First-principles data

When the lithium oxide Li2O (Pn-3m) is calculated with rigid-ion Morse (force field), the volume per atom is 13.6 Å³ per atom. Experimentally, Li2O (Fm-3m) has a volume of 8.23 Å³/atom (diffraction).